Simulation summary

| Crystal | Space group | System | Theory | Remark | Calculated electronic band gap [eV] | observed |
|---|---|---|---|---|---|---|
| ordered Ba<sub>0.5</sub>Sr<sub>0.5</sub>Hf<sub>0.5</sub>Zr<sub>0.5</sub>O<sub>3</sub> | F-43m | - | HSEsol | - | 4.9 | - |
| Li2LuBiS4 | C2/m | - | PBEsol | - | 1.9 | - |
| Fe3TeO6 | R-3 | - | LAK | not the ground state | 0.0 | - |
| VPtTe<sub>4</sub> | P2/m | (001) in-plane biaxial strain of -2% | PBE | - | 0.0 | - |
| MgCd<sub>3</sub>Zn<sub>2</sub>O<sub>6</sub> | P3m1 | - | r2SCAN | - | 0.5 | - |
| ScGa<sub>2</sub>BP<sub>4</sub> | Pm | - | PBE | - | 0.7 | - |
| Pb<sub>2</sub>SnTiO<sub>6</sub> | P4mm | - | PBEsol | - | 2.0 | - |
| 4H-SnS<sub>2</sub> | P6<sub>3</sub>mc | - | optB88-vdW | - | 1.0 | band gap = 2.22 eV (4-layer polytype, optical absorption) |
| CoPd | P-6m2 | +1.2% [11-20] uniaxial strain | LDA | - | 0.0 | unstrained Pd0.5Co0.5 (alloy): band gap = 0 eV (metallic, no gap) |
| W2Ti2Si3Ge | Pmm2 | +2% biaxial strain in the (010) plane, other dimensions held | PBE | - | 0.0 | - |
| SnGe<sub>6</sub>SeTe<sub>6</sub> | Cm | +1.5% [100] uniaxial strain | HSE06@PBE | - | 0.7 | - |
| ordered Cs<sub>0.5</sub>Rb<sub>0.5</sub>BiF<sub>4</sub> | P2/m | - | HSE06+D3(BJ)-ATM | - | 6.1 | - |
| MnFe<sub>7</sub>B<sub>4</sub> | Cmm2 | (001) in-plane biaxial strain of +2.4% | PBEsol | - | 0.0 | - |
| Ti<sub>3</sub>SiO<sub>8</sub> | C2/m | in the unit cell of Sn<sub>3</sub>SiO<sub>8</sub> | PBE | doubtful | 1.3 | - |
| InFeO<sub>3</sub> | Pm-3m | in the unit cell of LaFeO<sub>3</sub> | PBE+U | - | 0.0 | - |
| MgPdGa<sub>6</sub> | P4/mmm | - | MS2 | - | 0.0 | - |